{"formula": "cubic perovskite SrNbO₃", "sg": "Pm3̄m", "case": "uniaxial [001] strain of -1%", "xc": "DFT (PBEsol)", "volume [Å³ per atom]": 12.9, "expt.": "unstrained SrNbO3 (Pnma): volume 13.07 Å³/atom (diffraction)"}